* Ga4AlAs5 [R3m], (11-20) surface, 4.1 Å film: GGA-PBE electron affinity 3.66 eV
* W2MoSi6 [Fmmm]: GGA-PBEsol density of states within about 0.4 eV of the Fermi level 0.128 states/eV per atom
* tetragonal Pb4Zr2TiSnO12 [I4mm]: GGA-PBEsol calculated band gap 2.33 eV
* tetragonal SrHfO3 [I4/mcm]: rSCAN hole mass (harmonic mean over directions) 2.173 m_e
* cubic sodium silver gold oxide Na6AgAuO2 [Fm-3m]: r²SCAN volume 19.0 Å³ per atom
* monoclinic CoNiAl2 intermetallic [P2_1], (001) slab, 4.6 Å thick film: GGA-PBE density of states within about 0.2 eV of the Fermi level 0.909 states/eV per atom
* tetragonal chromium titanium nitride CrTiN2 (110) surface [P4/mmm], 4.2 Å thick film: GGA-PBEsol work function 3.36 eV
* hexagonal tantalum lead selenide TaPbSe2 [P-6m2]: MS2 calculated band gap 0.00 eV [expt.: band gap = 0 eV (a metal, no gap)]
* monoclinic aluminum indium gallium arsenide Al3InGaAs5 [Pm]: GGA-PBEsol mean electron effective mass 0.07 electron masses
* ZB GaAs, substitutional Hg on the Ga site (Hg_Ga), 1-in-16 replacement: PBE+D3 (remark: doubtful: it includes the strain energy of another functional's geometry) substitution energy 1.37 eV
* rhombohedral Mg4TeSe3 (11-20) surface [R3m], 8.7 Å thick film: SCAN ionization potential 6.10 eV
* scheelite-type PbWO4 (001) surface [I4_1/a], 11.9 Å thick film: GGA-PBEsol electron affinity 4.06 eV